compound; symmetry; case; theory; remark; net magnetic moment [μB/atom]; experiment
Cu₃Ni; Pm3̄m; at the lattice parameters of NiPt₃; DFT-PBEsol; -; 0.00; -
PbFe₅; P3̄m1; -; DFT (r2SCAN); -; 2.23; -
SnNi; P6₃/mmc; at the lattice parameters of PtSn; DFT-PBEsol; -; 0.00; -
OsNaF₆; R3̄m; -; r2SCAN+D3(BJ); -; 0.38; -
Sn₂ZnMnO₆; R3; -; r2SCAN+rVV10; -; 0.50; -
InCo; Pm3̄m; -; optPBE-vdW; -; 0.23; -
PdAu₂Cr; P4/mmm; -; r2SCAN+rVV10; -; 1.06; -
VZrSe₄; C2/m; -; hybrid DFT (HSE06); -; 0.19; -
Ni₃NCl₂I; Pm; -; TASK; -; 0.35; -
AlCo₃W₂; Cmmm; at the lattice parameters of Ti₂Co₃Al; DFT (r2SCAN); -; 0.90; -
Pt₃Co; C2/m; biaxial ε_∥ = +1.2%, (001) plane; PBEsol+SOC; -; 0.69; unstrained Co0.25Pt0.75 (Pm-3m): saturation moment per atom 0.61 μB
tetragonal perovskite SRO; I4/mcm; +2% uniaxial strain parallel to [001]; DFT (r2SCAN); -; 0.40; unstrained SrRuO3 (Pnma): saturation moment per atom 0.32 μB
Au₅Ag₃V₂; Amm2; -; DFT (r2SCAN); -; 0.49; -
MnPdLaGe₂; I4̄m2; pressure: 20 GPa; DFT-PBEsol; -; 0.63; -
Fe₂Cu₄SiGeS₈; Pm; -; PBEsol+SOC; -; 0.50; -
CoFeTiSi; F4̄3m; -; DFT-PBEsol; -; 0.25; saturation moment per atom 0.3108 μB (magnetometry)
TiCo2In; Fm-3m; -; MS2; -; 0.26; -
SnIrCoMn; Pmmm; -; DFT (r2SCAN); doubtful: it relaxed to a cell whose proportions differ from the given one's by over 8%; 1.28; -
Co4FeNi3; Im-3m; -; DFT (r2SCAN); -; 1.58; -
VRh; Pm-3m; -; WC; -; 0.82; -
GdCa₂O₃; P3̄m1; -; hybrid DFT (HSE06); not the ground state; 1.26; -
ZrCoNiSi2; I-4m2; +2% uniaxial strain along [001]; DFT (r2SCAN); -; 0.25; -
Cu₃WTi₄; P4/mmm; -; DFT (LDA); doubtful: the smearing may have much effect on the result; 0.11; -
Cu₂CoSiSe₄; I4̄2m; -; PBEsol+SOC; not the ground state; 0.36; -